Calculated properties

When unstrained Bi2Se3 (R-3m) is measured, the volume is 28.38 Å³/atom (diffraction). At the GFN1-xTB (tight binding) level, rhombohedral Bi2Se3 (+2.4% uniaxial strain parallel to [11-20]) shows a cell volume per atom of 25.8 A^3/atom.